Computed values

Compound, Symmetry, System, Method, Remark, Formation energy [eV/atom], measured
LiNi2IO6, "R3, No. 146", -, HSE06, -, -1.1, -
V2PtAuNi8, "P-4m2, No. 115", -, MACE-MPA-0 (machine-learned potential), -, -0.1, -
Sn4NO, "I4_1md, No. 109", -, HSE06, doubtful: it includes the strain energy of another functional's geometry, 0.3, -
CrV3P4, "Pm, No. 6", -, PET-OMat-S (machine-learned potential), -, -0.8, -
Ga3AlN2As2, "P3m1, No. 156", -, r²SCAN+SOC, -, -0.3, -
NbVO5, "P4/nmm, No. 129", -, TPSS, doubtful: it includes the strain energy of another functional's geometry, -2.5, -
GaSe, "Fm-3m, No. 225", -, r²SCAN+D3(BJ), -, -0.4, GaSe (P-6m2): formation enthalpy -159 kJ/mol (298 K)
BaSiH6, "Fm-3m, No. 225", -, PET-MAD-S 1.6 (machine-learned potential), -, -0.1, -
La3YAu4Si4, C2/m, -, PBEsol, -, -0.9, -
Sn2Ta2SSe7, "P3m1, No. 156", -, rev-vdW-DF2, -, -0.5, -
HfPd6Al, "Cmmm, No. 65", Cmmm order, HSE06, doubtful: it includes the strain energy of another functional's geometry, -0.9, -
Mn3Rh, "P-4m2, No. 115", -, MACE-MPA-0 (machine-learned potential), -, -0.1, -
Ba2Cu2STeF2, "P4mm, No. 99", -, PBEsol, -, -2.0, -
Cu2GaAlS4, "P1, No. 1", -, PBEsol, doubtful: it relaxed to a cell whose proportions differ from the given one's by over 8%, -0.7, -
BaCa2Ag3O6, C2/m, -, r2SCAN, -, -1.6, -
MoNbCN, "C2/m, No. 12", -, MS-PBEl, doubtful: it includes the strain energy of another functional's geometry, -0.3, -